Compound, Symmetry, System, Functional, Remark, Result, expt.
GaAl4P5, I-4, "(100) surface, 17.4 Å film", HSE06@PBE, -, ionization potential 6.0 eV, -
Al6Ag, R-3, -, PBEsol, -, cell length a 7.522 Å; c 7.013 Å, -
ordered Ge0.5Si0.5O2, P21, -, PBEsol, -, atomic volume 16 Å³/atom, -
3R-molybdenum(IV) selenide, -, "2D slab, 3 layers", HSE06@PBE, -, calculated Eg^dir 2.025 eV, bulk MoSe2 (P63/mmc): smallest direct gap = 1.54 eV (spectroscopic ellipsometry)
zinc silicon nitride (ZnSiN2), P3m1, "(11-20) face, 6.1 Å film", PBE0@PBE, -, calculated Eg^dir 3.405 eV, -
alpha-platinic oxide, P-3m1, "2D slab, 1 layer", LDA, -, ionization potential 7.3 eV, -
HfIn5ScMgO12, C2, -, PBE, -, electron effective mass 0.32 mₑ, -
WC-type NbN, P-6m2, "(11-20) surface, 4.4 Å film", PBE, -, DOS near EF (about ±0.2 eV) 0.899 states/eV per atom, -
WTaSSe3, P3m1, "Vac_Se[0] (site 2 of 3), 24-atom cell", PBE+D3(BJ), doubtful, DOS near EF (about ±0.4 eV) 0.229 states/eV per atom, -
rock-salt tantalum(IV) carbide, Fm-3m, "(110) face, 9.5 Å film", revPBE, -, DOS near EF (about ±0.2 eV) 0.355 states/eV per atom, -
Tl2Au, I4/mcm, "C_i[0], 24-atom cell", r2SCAN, -, DOS near EF (about ±0.4 eV) 0.394 states/eV per atom, -
rhombohedral dibismuth tritelluride, R-3m, -, PBE+D3(BJ), doubtful: the gap is so narrow that the bands may be inverted, hole eff. mass (directional harmonic avg.) 0.064 mₑ, hole mass = 0.2 m_e (300 K)
ferroelectric orthorhombic zirconium(IV) oxide, -, "(100) face, 10.6 Å film", PBE0@PBE, -, calculated bandgap 6.4 eV, bulk ZrO2 (phase not stated): band gap = 5.8 eV
Al2GaAs3, -, "slab cut parallel to the (100) plane, about 8 Å thick ({110} on the underlying cubic axes), with Sb for the outermost As", HSE06@PBE, -, calculated bandgap 1.2 eV, -
Pb6S3Se2Te, C2/m, "(100) face, 19.2 Å film", LDA, -, ionization potential 4.6 eV, -
monoclinic indium(II) selenide, C2/m, -, PET-MAD-S 1.6+D3(BJ) (machine-learned potential), doubtful: it relaxed to a cell whose proportions differ from the given one's by over 8%, atomic volume 27 Å³/atom, -
HgCd5Se5Te, P3m1, "Vac_Cd[0] (site 1 of 5), 36-atom cell, from the pure elements", PET-MAD-S 1.6 (machine-learned potential), -, defect formation enthalpy ΔHf 2.5 eV, -
HfSiC2, P63mc, "Si_C[0] (next to 1 Hf and 3 Si), under +0.8% of biaxial strain in the (0001) plane (on the ordered crystal's own axes), 32-atom cell", PBEsol, -, average outward relaxation of the first-neighbor shell around the defect 0.291 Å; largest atomic shift in the host crystal 0.719 Å, -
WCrSe4, P-6m2, "Br substituting for Se (next to 3 W), 1 in 16", LAK, doubtful, cell spin magnetic moment 9 μ_B; largest on-site spin moment 2.685 μ_B, -
TiGaAl, I41md, "neutral Ti vacancy (next to 6 Al, 4 Ga and 2 Ti), 24-atom cell", PBEsol, -, average outward relaxation of the first-neighbor shell around the defect -0.033 Å; largest atomic shift in the host crystal 0.094 Å, -
ordered Cd0.5Zn0.5Se, R3m, "(11-20) face, 4.1 Å film", HSE06@PBE, -, electron affinity (EA) 3.4 eV, -
AlBNP, P3m1, "(11-20) face, 9.5 Å film", PBEsol, -, ionization potential 5.1 eV, -
Al3ScYN5, Cm, -, PET-OMat-S (machine-learned potential), -, Hill-averaged shear modulus GH 116.9 GPa; Young's modulus (Voigt–Reuss–Hill average) 289.0 GPa; highest zone-center phonon frequency of the computed cell 708.0 cm⁻¹; mixing energy relative to YSc4N5 and YAl4N5 in the C2/m structure 44.77 meV atom⁻¹, -
WReS3Se, P3m1, -, LAK, doubtful: it includes the strain energy of another functional's geometry, mixing energy relative to W2S3Se and Re2S3Se in the P3m1 structure -22.77 meV atom⁻¹, -